Compound	Space group	System	measured	Functional	Remark	Result
BaC2N2Se2	C2/c	-	-	r²SCAN	-	hole eff. mass (directional harmonic avg.) 2.458 m_0
rocksalt ScS	-	uniaxial strain ε = +3.6% along [110]	-	DFT-LDA	without LO-TO splitting	ω_max(Γ) 345 cm⁻¹
L12 Fe3Ga	-	+4.5% shear deformation between [001] and [110]	-	r2SCAN+SOC	-	magnetic moment per atom 1.82 μB/atom
SrCu2O2	I41/amd	-	-	BEEF-vdW	without LO-TO splitting	ω_max(Γ) 566 cm⁻¹
L12 Ti3Al	-	-	Ti3Al (P63/mmc): volume 16.72 Å³/atom (300 K, diffraction)	r²SCAN	-	atomic volume 16.5 Å^3/atom
Zr3S2Se4	P3m1	-	-	HISS	-	calculated direct band gap 2.087 eV
CuInGa4Se8	P-42m	-	-	GGA-PBEsol	-	formation energy from the elements -0.52 eV per atom
SrGa2Ge2O8	P-3	-	-	GGA-PBEsol	doubtful	hole eff. mass (directional harmonic avg.) 5.482 m_0
ordered Mg0.5Zn0.25Cd0.25Te	I-4	-	-	MACE-MPA-0 (machine-learned potential)	-	formation energy from the elements -0.69 eV per atom
VH4O2Br2	C2/m	-	-	RS-DDH	not the ground state	magnetic moment per atom 0.33 μB/atom
Sn2HfO4	P42/mbc	-	-	CHGNet 0.3.0 (machine-learned potential)	-	softest optical mode frequency at q = 0 (negative if unstable) 43.11 cm⁻¹
Cd4MgZnSe5Te	Cm	-3% biaxial strain parallel to (001)	-	GGA-PBEsol	-	elastic strain energy 10.38 meV per atom; average in-plane stress (tensile positive) -2.030 GPa
Bi3AsS2Se4	Cm	-	-	rVV10	-	softest optical mode frequency at q = 0 (negative if unstable) 21.48 cm⁻¹
NaMg2AlS4	I-42m	-	-	HSE	-	calculated direct band gap 4.537 eV
CuBC4N4	P-43m	uniaxial strain ε = -1.5% along [001]	-	HSEsol	-	atomic volume 15.6 Å^3/atom
Ba2TaNO3	Cmcm	-	-	GGA-PBEsol	-	compression modulus 120 GPa
Hf2GaP	P63/mmc	-	-	r²SCAN	without LO-TO splitting	ω_max(Γ) 389 cm⁻¹
Ba4PbO5	I4	+1% biaxial strain parallel to (001)	-	HISS+SOC	-	calculated E_gap 3.82 eV
SrHfIrAl	F-43m	-	-	r²SCAN	-	hole eff. mass (directional harmonic avg.) 0.374 m_0; median energy of optical transitions 2.494 eV
HfCuSn	P63mc	uniaxial strain ε = -1% along [1-100]	-	MACE-MPA-0 (machine-learned potential)	without LO-TO splitting	ω_max(Γ) 212 cm⁻¹
ZrZnAl2	P4/mmm	-	-	optB88-vdW	without LO-TO splitting	ω_max(Γ) 321 cm⁻¹
ordered In0.5Ga0.5N	P3m1	6 GPa	In0.5Ga0.5N (alloy, wurtzite, P63mc): band gap 1.75 eV (film, 295 K, optical absorption)	HSE	-	calculated direct band gap 1.619 eV
Ru2PtAl3	Cmmm	at 1.5 GPa	-	PET-OMAD-S (machine-learned potential)	without LO-TO splitting	ω_max(Γ) 354 cm⁻¹
NaAuF2	R-3m	-	-	GGA-PBEsol	-	highest phonon frequency at q = 0 for the cell used in the calculation 495.0 cm⁻¹
Ba2InBiO6	R-3	-	-	r²SCAN	doubtful: the cell is unstable against strain in DFT	elastic constant C11 161.3 GPa; elastic constant C12 150.7 GPa; elastic constant C13 80.23 GPa; elastic constant C33 221.0 GPa; elastic constant C44 32.67 GPa
CsYCdCl6	P312	-	-	r2SCAN+SOC	doubtful	hole eff. mass (directional harmonic avg.) 5.830 m_0
SrAl2S4	I422	+1.6% biaxial strain in the (110) plane	-	r2SCAN+D3(BJ)	without LO-TO splitting	ω_max(Γ) 511 cm⁻¹
Na4BaAs2	R-3m	-	-	GGA-PBEsol	-	electron band mass 0.08 m_0
TiPtZn	P4/nmm	-	-	HSE	-	near-Fermi-level density of states (DOS, window half-width ≈ 0.2 eV) 0.353 states/eV per atom
Rb3BAs2	C2/c	+5.4% shear deformation between [001] and [010]	-	HLE16	-	relative permittivity ε_r (electronic contribution, averaged over directions) 3.572; long-wavelength index of refraction (isotropic average) 1.890
ScGaN2	P3m1	-1.5% uniaxial strain along [1-100]	-	PBEsol on HSE06 bands+SOC	-	orientation-averaged electron mobility at 300 K 836.7 cm²/Vs; electron mobility parallel to the applied stress at 300 K 1009 cm²/Vs; mean transverse electron mobility (⊥ to the loading axis, 300 K) 750.3 cm²/Vs; μ_p at 300 K (isotropic average) 13.56 cm²/Vs; μ_p (∥ stress, 300 K) 25.68 cm²/Vs; μ_p (⊥ stress, avg., 300 K) 7.505 cm²/Vs
Mn3GaN	P4/mmm	-	Mn3GaN (Pm-3m): volume 11.85 Å³/atom (diffraction)	HSE	not the ground state	atomic volume 13.9 Å^3/atom